When Sr2Cr3O8 (C2/m, monoclinic) is calculated with PBE+U, the E_f is -2.49 eV atom⁻¹.
When orthorhombic tungsten hemicarbide is calculated with DFT (PBEsol), the a is 4.709 Å, the lattice parameter b is 6.048 Å, the cell length c is 5.183 Å, the ρ is 17.09 g/cc, the average nearest-neighbor distance ⟨dNN⟩ is 2.096 Å and the shortest center-to-vertex distance in the C coordination polyhedron is 2.096 Å. As measured, W2C (Pbcn) has a = 4.719, b = 6.017, c = 5.181 Å (single crystal, single-crystal X-ray diffraction, on the paper's own axes). As measured, W2C (hexagonal) has a density of 17.34 g/cm³ (theoretical).
When ZnFe2Se4 (Fd-3m, cubic) is calculated with DFT (PBEsol) (remark: not the ground state), the net spin moment is 0.29 μ_B/atom.
When Ir2GaAs (P-6m2, hexagonal) is calculated with PET-OMAD-S (machine-learned potential), the bulk elastic modulus is 193 GPa.
When rutile-type silicon(IV) oxide (-1.5% [100] uniaxial strain) is calculated with HSE06@PBE, the calculated Eg (direct) is 7.615 eV. In experiments on unstrained SiO2 (P42/mnm), the optical gap is 8.75 eV (single crystal, 290 K, optical absorption threshold).
We ran DFT (PBE) on NaSrP (P-62m, hexagonal) (+1% (0001) biaxial strain) and found that its frequency of the lowest Γ-point optical mode (negative values denote imaginary frequencies) is 84.35 cm⁻¹.
When gadolinium hexaboride (Pm-3m, cubic) is calculated with DFT (PBE), the net spin moment is 0.97 μ_B/atom.
We ran hybrid DFT (HSE06) on YScInN3 (P3m1, trigonal) and found that its calculated bandgap is 2.17 eV.
When a 2D slab of SbInSeTe2 is calculated with DFT (PBE), the E_f is -0.24 eV atom⁻¹.
When MgCoO2 (Pmn21) is calculated with DFT (PBEsol) (remark: not the ground state), the bulk elastic modulus is 123 GPa.
When Ca5Ga2As6 (Pbam, orthorhombic) (at 2 GPa) is calculated with MACE-MPA-0 (machine-learned potential), the volume per atom is 23.6 Å³/atom. Experiment gives Ca5Ga2As6 (Pbam) at ambient pressure a volume of 23.90 Å³/atom (diffraction).
We ran DFT (PBEsol) on FeOF (Pmn21) and found that its net spin moment is 0.00 μ_B/atom.